First-principles data

Formula	Symmetry	System	Method	Remark	Result	measured
chalcopyrite As2CdSi	No. 122	Zr_Cd, 1 in 8	DFT (LDA)	doubtful: the moment doesn't fit the electron count, so bands are partly filled on this k-mesh	computed largest eigenvalue gap in the neighborhood of the Fermi level 0.650 eV; computed occupied-unoccupied gap 0.000 eV	As2CdSi (chalcopyrite, I-42d): band gap 1.52 eV (300 K, direct, undoped)
F2MgMn2O8P2	No. 1	-	DFT-r2SCAN	-	computed largest eigenvalue gap in the neighborhood of the Fermi level 1.153 eV; computed occupied-unoccupied gap 1.153 eV	-
Cd3Hg2Se4Te	No. 1	-	DFT-HSE06	-	computed largest eigenvalue gap in the neighborhood of the Fermi level 0.547 eV; computed occupied-unoccupied gap 0.547 eV	-
SSe2Te2Zn5	No. 8	As_Se (site 1 of 2), 1 in 6	vdW-DF3-opt2	-	computed largest eigenvalue gap in the neighborhood of the Fermi level 0.827 eV; computed occupied-unoccupied gap 0.000 eV	-
AlGa5N4P2	No. 143	S_N (next to 1 Al and 3 Ga), 1 in 12	SG4	-	computed largest eigenvalue gap in the neighborhood of the Fermi level 0.440 eV; computed occupied-unoccupied gap 0.000 eV	-
O3SnTi	No. 2	Ga_Sn, 1 in 6	DD-RSH-CAM	-	computed largest eigenvalue gap in the neighborhood of the Fermi level 2.561 eV; computed occupied-unoccupied gap 2.561 eV; total spin moment m_s of the cell 1 μ_B; maximum local spin moment 0.365 μ_B	undoped O3SnTi (R-3): band gap 1.82 eV (powder, diffuse reflectance)
melilite-type Ba2CoGe2O7	-	V_O^0 (next to 1 Co and 1 Ge), 24-atom cell	DFT-HSE06	-	computed largest eigenvalue gap in the neighborhood of the Fermi level 3.801 eV; computed occupied-unoccupied gap 3.801 eV; total spin moment m_s of the cell 6 μ_B; maximum local spin moment 2.616 μ_B	-
Zn10STe9	P1	-	DFT-HSE06	-	computed largest eigenvalue gap in the neighborhood of the Fermi level 1.711 eV; computed occupied-unoccupied gap 1.711 eV	-
CrPSe4	No. 2	-	r2SCAN+rVV10	-	computed largest eigenvalue gap in the neighborhood of the Fermi level 0.785 eV; computed occupied-unoccupied gap 0.785 eV	-
CdMgSe3Zn	No. 8	-	DSH	-	computed largest eigenvalue gap in the neighborhood of the Fermi level 3.059 eV; computed occupied-unoccupied gap 3.059 eV	-
Cd3HgS7Zn3	No. 160	-	AK13	-	computed largest eigenvalue gap in the neighborhood of the Fermi level 1.969 eV; computed occupied-unoccupied gap 1.969 eV	-
Mg2O6TiZr	No. 99	Ti-site vanadium, 1 in 4	DFT-HSE06	doubtful	computed largest eigenvalue gap in the neighborhood of the Fermi level 3.686 eV	-
InGa3Te3Se	P3m1	As substituting for Se, 1 in 4	CAM-B3LYP	-	computed largest eigenvalue gap in the neighborhood of the Fermi level 1.258 eV; computed occupied-unoccupied gap 0.000 eV	-
r-BN	No. 160	B_i^0, 50-atom cell	GW (G₀W₀@r2SCAN)	doubtful	computed largest eigenvalue gap in the neighborhood of the Fermi level 2.004 eV	undoped BN (3-layer polytype, R3m): optical gap 5.95 eV (8 K, micro-photoluminescence)
SrCoAsO6	P312	-	DFT-HSE06	-	computed largest eigenvalue gap in the neighborhood of the Fermi level 1.967 eV; computed occupied-unoccupied gap 1.967 eV; maximum local spin moment 1.653 μ_B	-
AgBaTe3Y	No. 63	Bi_Te (3-fold site), 1 in 18	DFT-HSE06	-	computed largest eigenvalue gap in the neighborhood of the Fermi level 1.049 eV; computed occupied-unoccupied gap 0.000 eV	-
GeO5Sr3	No. 215	-	HISS	-	computed largest eigenvalue gap in the neighborhood of the Fermi level 4.554 eV; computed occupied-unoccupied gap 4.554 eV	-
Hg3Zn4Te7	Cm	Ga substituting for Zn (site 3 of 4), 8.33% Ga	DFT-HSE06	-	computed largest eigenvalue gap in the neighborhood of the Fermi level 0.786 eV; computed occupied-unoccupied gap 0.000 eV	-
CdMgO4Zn2	No. 10	V_O^0 (next to 1 Cd, 2 Mg and 3 Zn), 32-atom cell	HISS	-	computed largest eigenvalue gap in the neighborhood of the Fermi level 2.555 eV; computed occupied-unoccupied gap 2.555 eV	-
Au2BaSe4Si	No. 23	Sb_Si, 1 in 4	DFT-HSE06	doubtful: a missing or small moment may come from starting with too little spin, or none	computed largest eigenvalue gap in the neighborhood of the Fermi level 0.941 eV; computed occupied-unoccupied gap 0.000 eV	-
Hf3VO8	C2/m	neutral H interstitial, 36-atom cell	DFT-r2SCAN	-	computed largest eigenvalue gap in the neighborhood of the Fermi level 1.070 eV; computed occupied-unoccupied gap 0.038 eV	-
Ge2InO7Sc	No. 5	-	DFT-HSE06	-	computed largest eigenvalue gap in the neighborhood of the Fermi level 4.810 eV; computed occupied-unoccupied gap 4.810 eV	-
GeSi11	No. 21	-	DFT-HSE06	-	computed largest eigenvalue gap in the neighborhood of the Fermi level 1.155 eV; computed occupied-unoccupied gap 1.155 eV	-
O1-NiO2	No. 164	Zn_Ni, 11.1% Zn	rVV10	-	computed largest eigenvalue gap in the neighborhood of the Fermi level 0.356 eV; computed occupied-unoccupied gap 0.056 eV	-